With GGA-PBE, we obtain for HfZr3O8 (P-4m2) (+1.6% biaxial strain in the (001) plane) a cell parameter a of 3.667 Å, a c of 10.45 Å, a ρ of 6.854 g/cm³, an avg. NN distance rNN of 2.089 Å, a minimum distance from Zr to its nearest neighbors of 2.089 Å and a maximum distance from Zr to its first-shell neighbors of 2.091 Å.
Calculations on Sn2Mo2S7Se (P3m1) (+1.5% uniaxial strain along [11-20]) with PBE+D3(BJ) yield a cell parameter a of 3.369 Å, a c of 24.06 Å, a ρ of 5.094 g/cm³, an avg. NN distance rNN of 2.505 Å, a minimum distance from Mo to its nearest neighbors of 2.448 Å and a maximum distance from Mo to its first-shell neighbors of 2.467 Å.
Calculations on MnFe3 (Cmmm) with GGA-PBEsol (remark: doubtful) yield a cell parameter a of 4.830 Å, a cell length b of 6.835 Å, a c of 2.415 Å, a ρ of 9.265 g/cm³, an avg. NN distance rNN of 2.415 Å and a closest interatomic contact involving iron of 2.415 Å.
With r²SCAN, we obtain for Sn2Ge3Si3 (Cm) (+0.8% uniaxial strain along [001]) a cell parameter a of 13.65 Å, a cell length b of 4.068 Å, a c of 7.192 Å, a ρ of 4.554 g/cm³, an avg. NN distance rNN of 2.476 Å and a minimum distance from Sn to its nearest neighbors of 2.571 Å.
Calculations on InGa3Al2P6 (R3) (+1% uniaxial strain along [1-100]) with GGA-PBEsol yield a cell parameter a of 6.783 Å, a c of 19.22 Å, a ρ of 3.693 g/cm³, an avg. NN distance rNN of 2.373 Å, a minimum distance from Ga to its nearest neighbors of 2.365 Å and a maximum distance from Ga to its first-shell neighbors of 2.399 Å.
With GGA-PBEsol, we obtain for zinc-blende InAs (F-43m) (+2% uniaxial strain along [111]) a cell parameter a of 6.110 Å, a ρ of 5.527 g/cm³, an avg. NN distance rNN of 2.641 Å, a minimum distance from As to its nearest neighbors of 2.641 Å, a maximum distance from As to its first-shell neighbors of 2.661 Å and a mean ε_trans of -0.464 %. Experiment gives unstrained InAs (F-43m) a density of 5.67 g/cm³. Experiment gives unstrained InAs (cubic, F-43m) a = 6.058 Å.
With PBE+D3(BJ), we obtain for I-AuBr a cell parameter a of 7.021 Å and a ρ of 8.165 g/cm³. Experimentally, it has a = 6.94, c = 9.252 Å (diffraction). Experimentally, AuBr (tetragonal) has a density of 8.2 g/cm³ (298 K).
Calculations on ErZnPb (F-43m) with GGA-PBEsol (remark: not the ground state) yield a cell parameter a of 6.649 Å, a ρ of 9.938 g/cm³, an avg. NN distance rNN of 2.879 Å, a minimum distance from Zn to its nearest neighbors of 2.879 Å and a maximum distance from Zn to its first-shell neighbors of 2.879 Å.
With GGA-PBE, we obtain for Pr3Co4Si4 (Immm) a cell parameter a of 4.173 Å, a cell length b of 6.649 Å and a c of 13.69 Å.
Calculations on Ni2P (P-62m) (-2.4% uniaxial strain along [0001]) with GGA-PBE yield a cell parameter a of 5.933 Å, a c of 3.283 Å, a ρ of 7.385 g/cm³, an avg. NN distance rNN of 2.268 Å, a minimum distance from Ni to its nearest neighbors of 2.219 Å and a maximum distance from Ni to its first-shell neighbors of 2.644 Å. In the lab, unstrained Ni2P (hexagonal, P-62m) shows a = 5.865, c = 3.387 Å and a density of 7.33 g/cm³.
With GGA-PBEsol, we obtain for Co6PtNi (P4/mmm) a cell parameter a of 3.545 Å, a c of 7.021 Å, a ρ of 11.43 g/cm³ and an avg. NN distance rNN of 2.456 Å.
Calculations on MgZn2S3 (P3m1) with GGA-PBEsol yield a cell parameter a of 3.850 Å, a c of 9.478 Å, a ρ of 3.429 g/cm³ and an avg. NN distance rNN of 2.337 Å.
Calculations on TaAs (I41md) with GGA-PBE yield a cell parameter a of 3.465 Å, a c of 11.75 Å, a ρ of 12.05 g/cm³, an avg. NN distance rNN of 2.624 Å and a closest interatomic contact involving tantalum of 2.624 Å. Experiment gives TaAs (I41md) a = 3.435, c = 11.641 Å (body-centred tetragonal NbAs type, literature crystal structure determination).
Calculations on MnFePtNi9 (Amm2) with GGA-PBEsol yield a cell parameter a of 3.526 Å, a cell length b of 5.007 Å, a c of 15.03 Å, a ρ of 10.44 g/cm³ and an avg. NN distance rNN of 2.456 Å.
Calculations on CuScF4 (Cmmm) (at 1 GPa) with GGA-PBEsol yield a cell parameter a of 6.686 Å, a c of 3.236 Å, a ρ of 3.922 g/cm³ and an avg. NN distance rNN of 2.032 Å.
Calculations on YBiIn2O6 (P-3m1) (+4.5% biaxial strain in the (0001) plane) with GGA-PBEsol yield a cell parameter a of 3.836 Å, a c of 11.83 Å, a ρ of 6.868 g/cm³, an avg. NN distance rNN of 2.156 Å, a minimum distance from In to its nearest neighbors of 2.048 Å and a maximum distance from In to its first-shell neighbors of 2.215 Å.
Calculations on BiSbTe3 (P3m1) (at 0.5 GPa) with r2SCAN+D3(BJ) yield a cell parameter a of 4.324 Å, a c of 30.80 Å, a ρ of 7.128 g/cm³, an avg. NN distance rNN of 3.058 Å, a minimum distance from Sb to its nearest neighbors of 3.003 Å and a maximum distance from Sb to its first-shell neighbors of 3.163 Å.
Calculations on MgCuP (Pnma) with r²SCAN yield a cell parameter a of 6.487 Å, a cell length b of 3.819 Å, a c of 7.086 Å, a ρ of 4.497 g/cm³, an avg. NN distance rNN of 2.455 Å and a minimum distance from P to its nearest neighbors of 2.394 Å. In experiments on it, a = 6.532, b = 3.835, c = 7.17 Å (X-ray diffraction, on the paper's own axes).
With GGA-PBEsol, we obtain for W4Mo3 (Fmmm) (+1% biaxial strain in the (001) plane) a cell parameter a of 3.176 Å, a cell length b of 4.503 Å, a c of 30.82 Å, a ρ of 15.41 g/cm³, an avg. NN distance rNN of 2.713 Å and a minimum distance from Mo to its nearest neighbors of 2.711 Å.
Calculations on MnZn4S5 (P3m1) (P3m1 order with 20% unlike pairs) with GGA-PBE yield a cell parameter a of 3.867 Å, a c of 31.75 Å, a ρ of 3.852 g/cm³ and an avg. NN distance rNN of 2.364 Å.
With GGA-PBE, we obtain for TaNbNi6 (Pmm2) (-0.75% biaxial strain in the (100) plane) a cell parameter a of 4.277 Å, a cell length b of 5.075 Å, a c of 4.518 Å, a ρ of 10.60 g/cm³, an avg. NN distance rNN of 2.516 Å and a minimum distance from Ta to its nearest neighbors of 2.541 Å.
With GGA-PBE, we obtain for YLuAl2O6 (P-3m1) (-0.8% biaxial strain in the (0001) plane) a cell parameter a of 3.403 Å, a c of 11.58 Å, a ρ of 5.919 g/cm³, an avg. NN distance rNN of 1.941 Å, a minimum distance from Lu to its nearest neighbors of 2.215 Å and a maximum distance from Lu to its first-shell neighbors of 2.215 Å.
Calculations on EuRe4B4 (P42/n) with PBE+U yield a cell parameter a of 7.487 Å and a c of 4.239 Å.
Calculations on MgCdTe2 (P3m1) (-1.5% biaxial strain in the (0001) plane) with GGA-PBEsol yield a cell parameter a of 4.507 Å, a c of 7.558 Å, a ρ of 4.895 g/cm³, an avg. NN distance rNN of 2.780 Å, a minimum distance from Mg to its nearest neighbors of 2.767 Å and a maximum distance from Mg to its first-shell neighbors of 2.792 Å.